Simulation summary

According to PBEsol, nickeline (NiAs) has a mean atomic volume of 13.9 Å³/atom. In experiments on it, the volume is 14.07 Å³/atom (diffraction).

At the HSE06 level, the magnesium iron oxide MgFe$_{2}$O$_{6}$ (space group P$\bar{3}$1m, no. 162) shows a computed minimum direct band gap of 2.06 eV.

According to r2SCAN, the (010) surface of Fe5Co (space group Cmmm) has a hydrogen adsorption energy calculated with the r²SCAN functional of -0.79 eV, a nitrogen adsorption energy calculated with the r²SCAN functional of -1.23 eV and a r2SCAN adsorption energy of H relative to that of N of 0.43 eV.

According to r²SCAN+D4, příbramite (CuSbSe$_{2}$) (space group Pnma, no. 62) has a modulus of rigidity (G) of 25 GPa and an E of 63 GPa. Experimentally, it has a Young's modulus of 53 GPa.

According to r2SCAN, the cadmium zinc oxide Cd$_{2}$ZnO$_{3}$ (space group Imm2, no. 44) has a heat of formation of -1.31 eV/atom.

At the r2SCAN level, Sr2La2CoFeO8 (space group Amm2) shows a heat of formation of -2.80 eV/atom.

At the r2SCAN level, GaAlAsP (space group R3m, no. 160) shows a heat of formation of -0.57 eV/atom.

According to r²SCAN+rVV10, a (10$\bar{1}$7) slab of sodium bismuth sulfide NaBiS$_{2}$ (space group R$\bar{3}$m, no. 166) has a specific surface energy of 0.50 J/m^2.

At the r2SCAN level, a (100) slab of Tb-Mg-Ga compound Tb$_{2}$MgGa$_{2}$ (space group P4/mbm, no. 127) shows a specific surface energy of 1.32 J/m^2.

According to r²SCAN+U+rVV10, the (112) surface of GaVO4 (space group Cmcm) has an ionisation energy of 8.11 eV.

At the r2SCAN level, a (011) slab of yttrium indium oxide Y$_{5}$In$_{2}$O$_{2}$ (space group Imma, no. 74) shows a specific surface energy of 0.92 J/m^2.

According to r2SCAN, Ca$_{5}$B$_{3}$N$_{6}$ (space group Im$\bar{3}$m, no. 229) has a heat of formation of -1.27 eV/atom.

At the r2SCAN level, a (201) slab of Hf-Sn compound Hf$_{3}$Sn$_{2}$ (space group P4/mbm, no. 127) shows a specific surface energy of 1.41 J/m^2.

At the r²SCAN+rVV10 level, the chromium fluoride CrF$_{3}$ (space group R$\bar{3}$c, no. 167) shows a calculated density of 4.01 g/cm³, a decomposition energy (negative if stable) of -213 meV/atom and an E$_{coh}$ of 4.73 eV/atom. Measurements on it find a density of 3.8 g/cm³ (rhombohedral) and a cohesive energy of 4.35 eV per atom (heats of formation).

According to r2SCAN, the hafnium beryllium nitride Hf$_{3}$BeN (space group Cmcm, no. 63) has a magnetization M of 0.00 Bohr magnetons per atom.

At the r²SCAN, from the Fermi surface level, the Mn-Co-Al compound MnCoAl$_{2}$ (space group P4/mmm, no. 123) shows a mean free-carrier plasma frequency ω$_{pl}$ of 4.77 eV.

At the r2SCAN level, the rubidium mercury phosphide Rb$_{4}$HgP$_{2}$ (space group R$\bar{3}$m, no. 166) shows a modulus of rigidity (G) of 7 GPa and an E of 19 GPa.

According to r²SCAN+U, Ag$_{2}$NiAlF$_{7}$ weberite has an elongation of the Wulff shape of 1.1, a Wulff shape flatness of 1.1, a relative area of the most exposed facet family in the Wulff construction of 47 %, a Wulff-averaged surface energy of 0.68 J/m^2, an energy of formation of a 5 nm nanocrystal of -2.420 eV/atom and an ECS sphericity of 0.909.

According to r2SCAN, GaIrO4 (space group P21/c) has a modulus of rigidity (G) of 109 GPa and an E of 283 GPa.

According to r²SCAN+rVV10, the bismuth mercury selenide Bi$_{4}$HgSe$_{7}$ (space group P$\bar{3}$m1, no. 164) has a magnetization M of 0.00 Bohr magnetons per atom.

At the HSE06 level, the zinc nickel scandium oxide Zn$_{8}$NiSc$_{15}$O$_{32}$ (space group C2/m, no. 12) shows a calculated density of 4.46 g/cm³ and a decomposition energy (negative if stable) of 43 meV/atom.

According to r2SCAN, the thallium magnesium bromide TlMgBr$_{3}$ (space group Cmcm, no. 63) has a calculated density of 5.40 g/cm³, a decomposition energy (negative if stable) of 16 meV/atom and an E$_{coh}$ of 2.97 eV/atom.

At the HSE06 level, BiScTe3 (space group R3m) shows a computed minimum direct band gap of 1.55 eV, a computed band gap in the presence of spin-orbit coupling of 0.15 eV, a calculated density of 6.42 g/cm³ and a decomposition energy (negative if stable) of 27 meV/atom.

At the r2SCAN level, Pb$_{5}$Nb$_{3}$O$_{12}$F(0001) (space group P6$_{3}$/m, no. 176) shows a non-dissociative H$_{2}$ adsorption energy with the r2SCAN functional of -0.06 eV.

At the r²SCAN+rVV10 level, SbTe5 (space group P2/m) shows a magnetization M of 0.00 Bohr magnetons per atom.

According to r2SCAN, the zinc titanium tin oxide Zn$_{12}$Ti$_{23}$SnO$_{60}$ (space group Cm, no. 8) has a heat of formation of -2.74 eV/atom.

At the r2SCAN level, a (110) slab of zirconium titanium oxide Zr$_{3}$TiO$_{8}$ (space group I$\bar{4}$2m, no. 121) shows a specific surface energy of 1.58 J/m^2.

At the r2SCAN level, NiGeAs (space group Pmn21) shows a bulk modulus of 122 GPa.

At the HSE06+MBD-FI (on r²SCAN+U+rVV10's structures) level, VOBr (space group Pmmn, no. 59) (scheme: MBD-FI, parts: layers) shows an interlayer binding energy (HSE06+MBD-FI) of 11.0 meV/Å^2.

At the r²SCAN+rVV10 level, NaAlTe2 (space group I4/mcm) shows a mean atomic volume of 28.7 Å³/atom.

At the r2SCAN level, the gallium ruthenium oxide GaRu$_{2}$O$_{6}$ (space group P321, no. 150) shows a calculated density of 6.69 g/cm³, a decomposition energy (negative if stable) of 40 meV/atom, an E$_{coh}$ of 4.95 eV/atom and a Fermi-level density of states of 0.20 per eV per atom.

According to G0W0@r²SCAN, As$_{4}$S$_{5}$ (space group P2$_{1}$/m, no. 11) (start: r²SCAN) has a minimum over k of E$_{c}$(k) − E$_{v}$(k) in r2SCAN-based G0W0 of 3.23 eV and an E$_{g}$,dir − E$_{g}$ (G0W0 on r2SCAN) of 0.27 eV.